{"formula": "Na₂Cu₂SnTe₄", "sg": "No. 12", "xc": "MACE-MPA-0 (machine-learned potential)", "remark": "without LO-TO splitting", "highest zone-center phonon [cm-1]": 155}
{"formula": "Sr4SiGeO8", "sg": "F222", "case": "+0.75% shear strain between [100] and [001]", "xc": "rigid-ion Morse (force field)", "remark": "without LO-TO splitting", "highest zone-center phonon [cm-1]": 880}
{"formula": "ordered Hf₀.₅Ti₀.₅O₂", "sg": "No. 12", "xc": "DFT (PBEsol)", "remark": "without LO-TO splitting", "highest zone-center phonon [cm-1]": 804}
{"formula": "Cd₃HgZn₂Te₆", "sg": "No. 156", "case": "1 GPa", "xc": "HSE06 hybrid DFT", "remark": "without LO-TO splitting", "highest zone-center phonon [cm-1]": 193}
{"formula": "AlB2-type ZrB₂", "case": "+3% shear, axes [0001] and [1-100]", "xc": "HSE06 hybrid DFT", "remark": "without LO-TO splitting", "highest zone-center phonon [cm-1]": 802}
{"formula": "Sc2TiGa", "sg": "P4/mmm", "xc": "HSEsol", "remark": "without LO-TO splitting", "highest zone-center phonon [cm-1]": 246}
{"formula": "AlNbO₄", "sg": "No. 30", "case": "+0.8% [100] uniaxial strain", "xc": "DFT (PBEsol)", "remark": "without LO-TO splitting", "highest zone-center phonon [cm-1]": 862}
{"formula": "SiO₂", "sg": "No. 5", "case": "-2.4% biaxial strain parallel to (010)", "xc": "Tersoff (force field)", "remark": "without LO-TO splitting", "highest zone-center phonon [cm-1]": 1268, "lab value": "unstrained SiO2 (P42/mnm): highest zone-centre phonon 966.2 cm⁻¹ (Raman)"}
{"formula": "Ta3Mn2", "sg": "R-3m", "xc": "HSE06 hybrid DFT", "remark": "without LO-TO splitting", "highest zone-center phonon [cm-1]": 290}
{"formula": "La₆AsP₃Se₂", "sg": "No. 5", "case": "(100) biaxial strain, ε_∥ = +2.4%, ε_⊥ = 0", "xc": "PET-OMat-S (machine-learned potential)", "remark": "without LO-TO splitting", "highest zone-center phonon [cm-1]": 234}
{"formula": "ordered Zn₀.₇₅Cd₀.₂₅Te", "sg": "No. 38", "xc": "PBEsol+D3", "remark": "without LO-TO splitting", "highest zone-center phonon [cm-1]": 205}
{"formula": "ScNi₄Au", "sg": "No. 216", "xc": "SevenNet-0 (machine-learned potential)", "remark": "without LO-TO splitting", "highest zone-center phonon [cm-1]": 322}
{"formula": "In₄PNSb₂", "sg": "No. 160", "xc": "DFT (PBEsol)", "remark": "without LO-TO splitting", "highest zone-center phonon [cm-1]": 506}
{"formula": "Cs4Ca2Te3S", "sg": "Cm", "xc": "r2SCAN meta-GGA", "remark": "without LO-TO splitting", "highest zone-center phonon [cm-1]": 278}
{"formula": "V₄GaSiC₂", "sg": "No. 187", "xc": "HSE06 hybrid DFT", "remark": "without LO-TO splitting", "highest zone-center phonon [cm-1]": 695}
{"formula": "Sr₂As₂O₂S₃", "sg": "No. 12", "xc": "MACE-MPA-0 (machine-learned potential)", "remark": "without LO-TO splitting", "highest zone-center phonon [cm-1]": 703}
{"formula": "Ba₂CuAl₇", "sg": "No. 115", "xc": "DFT (PBEsol)", "remark": "without LO-TO splitting", "highest zone-center phonon [cm-1]": 347}
{"formula": "LuGeTe₃", "sg": "No. 162", "xc": "rVV10", "remark": "without LO-TO splitting", "highest zone-center phonon [cm-1]": 268}
{"formula": "Ag₅H₄F", "sg": "No. 166", "xc": "DFT (PBEsol)", "remark": "without LO-TO splitting", "highest zone-center phonon [cm-1]": 688}
{"formula": "Al₆SbAs₅", "sg": "No. 8", "xc": "DFT (PBEsol)", "remark": "without LO-TO splitting", "highest zone-center phonon [cm-1]": 389}
{"formula": "ScTiNO₂", "sg": "No. 24", "xc": "r2SCAN meta-GGA", "remark": "without LO-TO splitting", "highest zone-center phonon [cm-1]": 878}
{"formula": "NaAlSe₂", "sg": "No. 5", "case": "-1.2% [010] uniaxial strain", "xc": "r2SCAN meta-GGA", "remark": "without LO-TO splitting", "highest zone-center phonon [cm-1]": 443}
{"formula": "HfRhNiSn", "sg": "F-43m", "xc": "HSE06 hybrid DFT", "remark": "without LO-TO splitting", "highest zone-center phonon [cm-1]": 169}
{"formula": "CuBiZrS4", "sg": "Imma", "xc": "DFT (PBEsol)", "remark": "without LO-TO splitting", "highest zone-center phonon [cm-1]": 343}
{"formula": "Ga₂GeTe", "sg": "No. 122", "case": "4 GPa", "xc": "DFT-LDA", "remark": "without LO-TO splitting", "highest zone-center phonon [cm-1]": 316}
{"formula": "Cs₂SrMgBi₂", "sg": "No. 115", "xc": "DFT (PBEsol)", "remark": "without LO-TO splitting", "highest zone-center phonon [cm-1]": 176}
{"formula": "In₇NAs₆", "sg": "No. 160", "xc": "DFT (PBEsol)", "remark": "without LO-TO splitting", "highest zone-center phonon [cm-1]": 484}
{"formula": "Ba₂Zn₂OSe₂F₂", "sg": "No. 139", "xc": "SevenNet-l3i5 (machine-learned potential)", "remark": "without LO-TO splitting", "highest zone-center phonon [cm-1]": 285}
{"formula": "In2PAs", "sg": "P3m1", "case": "+1.2% biaxial strain in the (0001) plane", "xc": "DFT (PBEsol)", "remark": "without LO-TO splitting", "highest zone-center phonon [cm-1]": 316}
{"formula": "BaIn₂", "sg": "No. 74", "case": "-0.75% biaxial strain parallel to (001)", "xc": "MACE-MPA-0 (machine-learned potential)", "remark": "without LO-TO splitting", "highest zone-center phonon [cm-1]": 131}
{"formula": "ordered Ga₀.₇₅Al₀.₂₅P₀.₅Sb₀.₅", "sg": "No. 35", "case": "+3% [001] uniaxial strain", "xc": "SevenNet-0 (machine-learned potential)", "remark": "without LO-TO splitting", "highest zone-center phonon [cm-1]": 365}
{"formula": "Hg₂Zn₄S₃Se₃", "sg": "No. 156", "case": "-1% [0001] uniaxial strain", "xc": "PET-OMAD-S (machine-learned potential)", "remark": "without LO-TO splitting", "highest zone-center phonon [cm-1]": 330}